Simulation summary

compound & symmetry & case & measured & functional & remark & result \\
\hline
Sn$_3$Pd$_{12}$Sb & Pmm2 & - & - & PET-OMat-S (machine-learned potential) & - & cell volume per atom 16.5 A^3/atom \\
Cu$_2$Li$_4$GeSb & P$\bar{4}$m2 & - & - & PBE & - & lattice constant a 4.322 Å; c 6.230 Å; mass density 4.982 g/cm^3; mean nearest-neighbour (NN) spacing 2.626 Å; smallest first-neighbour distance of germanium 2.586 Å; largest Ge–ligand distance in the first coordination shell 2.591 Å \\
WCoCd$_2$O$_6$ & P2$_1$/c & - & - & r2SCAN & - & net magnetic moment μ 0.30 μB/atom \\
Sn$_2$SSe$_3$ & P$\bar{3}$m1 & uniaxially strained by +2% along [1$\bar{1}$00] & - & HSE06@PBE & - & computed bandgap energy 1.03 eV \\
GaAl2N3 & Cm & Cm order with 39% unlike pairs & GaAl2N3 (alloy, P63mc): band gap 4.87 eV (film, optical transmittance and reflectance) & HSE06@PBE & - & computed direct band gap 4.404 eV \\
Si$_3$C$_2$Ge & Cm & biaxially strained by -0.75% in the (001) plane & - & r2SCAN & - & cell volume per atom 13.1 A^3/atom \\
HfAu$_2$S$_3$ & Cc & - & - & HSE06@PBE & - & computed bandgap energy 3.02 eV \\
Ga$_2$Sr & P6/mmm & uniaxially strained by -4.5% along [1$\bar{1}$00] & - & r2SCAN & without LO-TO splitting & highest phonon wavenumber at q = 0 (without LO–TO splitting) 250 cm-1 \\
orthorhombic PtSi & Pnma & +2% biaxial strain in the (001) plane, other dimensions held & - & PBEsol & - & mean nearest-neighbour (NN) spacing 2.430 Å; smallest first-neighbour distance of platinum 2.430 Å; largest Pt–ligand distance in the first coordination shell 2.935 Å \\
Ge$_2$Si$_5$ & Cm & under 1 GPa pressure & - & PBEsol & - & cell volume per atom 20.6 A^3/atom \\
Co$_9$WTa$_2$ & R3m & - & - & r2SCAN+rVV10 & - & cell volume per atom 11.4 A^3/atom \\
BiNb & I4$_1$md & biaxially strained by +1.6% in the (001) plane & - & LAK & - & total energy per atom referenced to zero strain 7.881 meV atom⁻¹; average of the two in-plane principal stresses (tension taken as positive) 2.877 GPa \\